First-principles data

| Crystal | Symmetry | Case | Theory | Result | experimental value |
|---|---|---|---|---|---|
| Ni2Sc3Mg | P4/mmm | Ca_Mg, dopant: Ca, 11.1% | DFT (r2SCAN) | electronic density of states near the Fermi level (within about 0.4 eV) 0.700 states/eV per atom | - |
| RuNb4 | P-1 | neutral H_i, 35-site supercell | r2SCAN+SOC | electronic density of states near the Fermi level (within about 0.4 eV) 0.707 states/eV per atom | - |
| TaIr | Pmma | Mn substituting for Ir (site 1 of 2), 1 in 12 | r2SCAN+rVV10 | electronic density of states near the Fermi level (within about 0.4 eV) 0.764 states/eV per atom | - |
| TaZrLaN3 | P21/m | C_N (4-fold site), 1-in-12 replacement | optPBE-vdW | electronic density of states near the Fermi level (within about 0.4 eV) 0.359 states/eV per atom | - |
| Ga2TiMg | P4/mmm | - | optB88-vdW | electronic density of states near the Fermi level (within about 0.4 eV) 0.407 states/eV per atom | - |
| Mg3PdGa2Al3 | P31m | neutral Al vacancy, 27-atom cell | hybrid DFT (HSE06) | electronic density of states near the Fermi level (within about 0.4 eV) 0.296 states/eV per atom | - |
| CrN | I4/mmm | - | DFT (r2SCAN) | electronic density of states near the Fermi level (within about 0.4 eV) 0.115 states/eV per atom; largest local spin magnetic moment μ_spin 2.435 μB | CrN (orthorhombic antiferromagnetic, Pnma): ordered moment 2.36 μB (for Cr, neutron diffraction) |
| Sc5SiS5 | C2/m | Lu_Sc (site 1 of 3), 1-in-20 replacement | optB88-vdW | electronic density of states near the Fermi level (within about 0.4 eV) 0.232 states/eV per atom | - |
| Co2PdIrSi2 | P4mm | - | DFT (PBEsol) | electronic density of states near the Fermi level (within about 0.4 eV) 1.014 states/eV per atom; spin polarisation near the Fermi level -18.96 %; G_VRH 80.49 GPa; modulus of elasticity (Hill average) 217.4 GPa; C11 313.6 GPa; C12 194.4 GPa | - |
| In3AuPd5 | P63/mcm | Zn_Pd (14-fold site), 1-in-20 replacement | TM | electronic density of states near the Fermi level (within about 0.4 eV) 0.367 states/eV per atom | - |
| SnY5Se4 | I4/m | - | hybrid DFT (HSE06) | electronic density of states near the Fermi level (within about 0.4 eV) 0.360 states/eV per atom | - |
| Ag5Pt7 | C2/m | neutral V_Ag (site 3 of 3), 36-site supercell | r2SCAN+rVV10 | electronic density of states near the Fermi level (within about 0.4 eV) 0.626 states/eV per atom | - |
| Cu7Au5 | C2/m | neutral V_Cu (site 4 of 4), 36-site supercell | DFT (PBEsol) | electronic density of states near the Fermi level (within about 0.4 eV) 0.301 states/eV per atom | - |
| RbMnSe2 | I-4m2 | neutral Mn vacancy, 36-atom cell | DFT (r2SCAN) | electronic density of states near the Fermi level (within about 0.4 eV) 0.469 states/eV per atom; spin polarisation near the Fermi level 97.80 %; net spin magnetization integrated over the cell 29 μB; largest local spin magnetic moment μ_spin 4.168 μB | - |
| SnCoFe2N | P4/mmm | - | DFT (LDA) | electronic density of states near the Fermi level (within about 0.4 eV) 1.009 states/eV per atom; spin polarisation near the Fermi level -11.16 %; largest local spin magnetic moment μ_spin 1.316 μB | - |
| BiBa4P | P4/mmm | - | TM | electronic density of states near the Fermi level (within about 0.4 eV) 0.708 states/eV per atom | - |